Calculated properties

Ga3 Ta5 [I4/mcm] by r2SCAN meta-GGA → ΔE$_{f}$ -0.33 eV per atom [experiment: formation enthalpy = -226.4 kJ/mol (powder, direct synthesis calorimetry at 1373 K)]
(010)-oriented Bi1 Ca1 O6 Sr1 Y1 surface [P2$_{1}$] by r2SCAN meta-GGA → surface formation energy 1.25 J/m^2
Ge1 Te3 Tl3 [P-1] by r²SCAN+rVV10 → calculated bandgap energy 0.78 eV
(310)-oriented zircon-type GdVO$_{4}$ surface by r2SCAN meta-GGA → surface formation energy 0.77 J/m^2
Al4 C4 Ti1 [P-3m1] by r2SCAN meta-GGA → ρ$_{calc}$ 3.38 g/cc, E$_{hull}$ (compound itself excluded from the hull) 64 meV per atom, E$_{coh}$ per atom 5.83 eV per atom, total DOS at the Fermi energy 0.16 per eV per atom
Al1 Co1 Fe2 [P4/nmm] by r2SCAN meta-GGA → highest magnetic moment on any atom 2.79 Bohr magnetons, magnetization 1.55 T, absolute DOS spin polarization at E$_{F}$ 19 %, E(lowest non-FM order) − E(FM) 112 meV per magnetic atom
Cr2 O3 [R-3c] by Boltzmann equation in r²SCAN+U → relative contribution of phonon coherences to the lattice thermal conductivity at 300 K (BTE, r2SCAN+U) 0.34 %, mean relative phonon linewidth at 300 K (BTE, r2SCAN+U) 0.45 %
Br1 Mo1 Te4 [P-1] by r²SCAN+rVV10 → shear elastic modulus 11 GPa, E-modulus 29 GPa